PBEsol predicts that UAsTe (P4/nmm) (+4.5% biaxial strain in the (001) plane) has a lattice parameter along the a axis of 4.255 angstrom, a lattice parameter c of 8.214 angstrom, a density of 9.839 g/cm³, a mean nearest-neighbour (NN) spacing of 3.015 angstrom, a smallest first-neighbour distance of arsenic of 2.943 angstrom and a largest As–ligand distance in the first coordination shell of 3.009 angstrom. Experiment gives unstrained UAsTe (UGeTe type, I4/mmm) a density of 9.836 g/cm³ (X-ray diffraction). Experiment gives unstrained UAsTe (P4/nmm) a = 4.167, c = 8.764 Å (diffraction). PBEsol predicts that Ga3Al3P4Sb2 (P3m1) (on the lattice of Ga3Al3P4As2) has an elastic stiffness constant C44 of 30.53 GPa, a polycrystalline Poisson's ratio ν (Hill average) of 0.344, a speed of sound (longitudinal, polycrystalline) of 5.703 km s⁻¹, a transverse wave speed cT in a polycrystalline solid of 2.782 km s⁻¹ and a Debye temperature from elastic constants of 336.7 K. HSE06+D3(BJ) gives LaYH2I4 (C2/m) (fixed LaScH2I4 cell) a calculated Eg^dir of 3.922 eV and a reciprocal of the direction-averaged inverse hole effective mass of 1.534 m_0. PBEsol predicts that MnRhNiAl (Pmmm) (fixed MnRhNiGa cell) has a density of states N(E) averaged over approximately EF ± 0.2 eV of 0.384 states/eV per atom, a mean carrier speed at the Fermi energy of 4.488 10⁵ m/s, a spin polarization P close to the Fermi level of 6.61 %, a maximum atom-resolved spin moment of 3.461 Bohr magnetons, a magnetocrystalline anisotropy energy E_MCA (positive favors an easy axis) of -0.102 meV/atom and a MAE density (easy axis if positive) of -1.290 MJ/m³. MEAM (force field) predicts that MnNi4 (I4/m) has a G_Hill of 75.39 GPa, a polycrystalline Young's modulus (Hill) of 199.0 GPa, an elastic stiffness constant C11 of 266.9 GPa, an elastic stiffness constant C12 of 134.6 GPa, an elastic stiffness constant C13 of 151.5 GPa and an elastic stiffness constant C33 of 245.7 GPa. In the lab, MnNi4 (alloy, Fm-3m) shows a Young's modulus of 191 GPa (nanoindentation). r2SCAN predicts that MnNi5In4 (P4/mmm) (remark: doubtful: it includes the strain energy of another functional's geometry) has a ΔHf of -0.14 eV per atom. ωB97X predicts that Rb2AgAuCl5F (Fmm2) (fixed Cs2AgAuCl5F cell) has a calculated Eg^dir of 6.615 eV. HSE06+D3 predicts that CS2 (Cmce) (P = 0.5 GPa) has a calculated Eg^dir of 4.023 eV, a reciprocal of the direction-averaged inverse hole effective mass of 1.295 m_0 and a median of the optical transition energies of 5.277 eV. HSE06 predicts that InAu2Sb (P21/m) (remark: doubtful: it includes the strain energy of another functional's geometry) has a ΔHf of -0.09 eV per atom. LAK gives MgHg2Zn2Te5 (C222) a calculated electronic band gap of 0.83 eV. PET-OMAD-S (machine-learned potential) gives Ti3Pb (I4/mmm) a minimum optical phonon frequency ω_min at the Γ point (imaginary modes negative) of 131.0 cm⁻¹. HSE06 predicts that RaCrS2 (P4/nmm) (spins alternating (100) planes) (remark: doubtful: it includes the strain energy of another functional's geometry) has an energy difference ΔE relative to the ferromagnetically initialised solution of -14.13 meV per Cr atom. r2SCAN+D3(BJ) gives ErSeI (Pmmn) (+0.5% biaxial strain in the (001) plane) (remark: not the ground state) a maximum atom-resolved spin moment of 2.851 Bohr magnetons. MGGAC gives Nb2Co (P-3m1) (-3% biaxial strain in the (0001) plane) a density of states N(E) averaged over approximately EF ± 0.2 eV of 0.754 states/eV per atom, a spin polarization P close to the Fermi level of 31.54 % and a maximum atom-resolved spin moment of 1.529 Bohr magnetons. r2SCAN gives W4CoRhAl6 (P-3m1) a ΔHf of -0.32 eV per atom. CHGNet 0.3.0 (machine-learned potential) predicts that UIr (P21/c) (+3% [010] uniaxial strain) has an energy relative to the unstrained structure of 1.708 meV/atom and a uniaxial stress (+ tensile, − compressive) of 0.804 GPa.